{"compound": "CsLaZnTe3", "space_group": "Cmcm", "method": "DFT-HSE06", "calculated lowest direct bandgap [eV]": 2.32, "calculated E_gap with SO coupling [eV]": 2.08, "observed": "band gap 2.12 eV (orthorhombic, approximate)"}
{"compound": "CaAgAsO4", "space_group": "Cmcm", "method": "DFT-HSE06", "calculated lowest direct bandgap [eV]": 4.10}
{"compound": "Mg2Cr3SbS8", "space_group": "R-3m", "method": "DFT-HSE06", "calculated lowest direct bandgap [eV]": 1.16, "calculated E_gap with SO coupling [eV]": 1.07}
{"compound": "CdGa2GeN4", "space_group": "I-42m", "method": "DFT-r2SCAN", "calculated lowest direct bandgap [eV]": 1.62}
{"compound": "Bi3Ga5O12", "space_group": "Ia-3d", "method": "DFT-HSE06", "calculated lowest direct bandgap [eV]": 4.55, "calculated E_gap with SO coupling [eV]": 3.77, "ρ_calc [g/cm3]": 7.89}
{"compound": "ilmenite-type ZnTiO3", "space_group": "R-3", "method": "DFT-HSE06", "calculated lowest direct bandgap [eV]": 4.79, "observed": "band gap 3.1 eV"}
{"compound": "AgCuZnSiTe4", "space_group": "I-4", "method": "DFT-HSE06", "calculated lowest direct bandgap [eV]": 1.66, "calculated E_gap with SO coupling [eV]": 1.44}
{"compound": "Ca2Bi", "space_group": "I4/mmm", "method": "r2SCAN+rVV10", "calculated lowest direct bandgap [eV]": 0.27}
{"compound": "BiCrO3", "space_group": "C2/c", "method": "DFT-HSE06", "calculated lowest direct bandgap [eV]": 3.01}
{"compound": "AgZnGaTe3", "space_group": "Cc", "method": "DFT-HSE06", "calculated lowest direct bandgap [eV]": 1.11, "calculated E_gap with SO coupling [eV]": 0.89}
{"compound": "zinc-blende GaSb", "space_group": "F-43m", "method": "HSE06+D3", "calculated lowest direct bandgap [eV]": 1.11, "ρ_calc [g/cm3]": 5.75, "observed": "band gap 0.81 eV (zincblende, 4 K), density 5.6 g/cm³ (solid at its melting point)"}
{"compound": "YCuTe2", "space_group": "P2/m", "method": "r2SCANh", "calculated lowest direct bandgap [eV]": 1.36, "calculated E_gap with SO coupling [eV]": 0.68, "ρ_calc [g/cm3]": 6.02, "energy relative to competing phases [meV/atom]": 16, "observed": "YCuTe2 (low-temperature trigonal, P-3m1): band gap 0.6 eV (ceramic)"}
{"compound": "SrV2O5", "space_group": "Pmmn", "method": "DFT-HSE06", "calculated lowest direct bandgap [eV]": 3.37, "ρ_calc [g/cm3]": 4.15, "energy relative to competing phases [meV/atom]": -14}
{"compound": "Ba8Nb7ReO28", "space_group": "Cm", "method": "DFT-HSE06", "calculated lowest direct bandgap [eV]": 2.81}
{"compound": "LiCrSi2O6 pyroxene", "space_group": "C2/c", "method": "DFT-HSE06", "calculated lowest direct bandgap [eV]": 5.32, "ρ_calc [g/cm3]": 3.43, "energy relative to competing phases [meV/atom]": 5}
{"compound": "FeZrCl6", "space_group": "P-31c", "method": "DFT-HSE06", "calculated lowest direct bandgap [eV]": 3.24}
{"compound": "Ag2HgSiSe4", "space_group": "I-42m", "method": "HSE06+D3", "calculated lowest direct bandgap [eV]": 1.10, "calculated E_gap with SO coupling [eV]": 1.03, "ρ_calc [g/cm3]": 6.38, "energy relative to competing phases [meV/atom]": 27}
{"compound": "Mg2CdTeSe2", "space_group": "Cmc21", "method": "DFT-HSE06", "calculated lowest direct bandgap [eV]": 2.82}
{"compound": "clerite (MnSb2S4)", "method": "DFT-HSE06", "calculated lowest direct bandgap [eV]": 1.76}
{"compound": "AgC4N3", "space_group": "Ima2", "method": "DFT-HSE06", "calculated lowest direct bandgap [eV]": 4.71}
{"compound": "CsSCN", "space_group": "Pnma", "method": "DFT-HSE06", "calculated lowest direct bandgap [eV]": 5.45}
{"compound": "Rb4MgBr6", "space_group": "R-3c", "method": "DFT-HSE06", "calculated lowest direct bandgap [eV]": 5.28}
{"compound": "alpha-Al2O3", "space_group": "R-3c", "method": "DFT-HSE06", "calculated lowest direct bandgap [eV]": 8.16, "observed": "band gap 8.86 eV (sapphire, perpendicular orientation)"}
{"compound": "Pb15WS48", "space_group": "P1", "method": "DFT-HSE06", "calculated lowest direct bandgap [eV]": 1.12}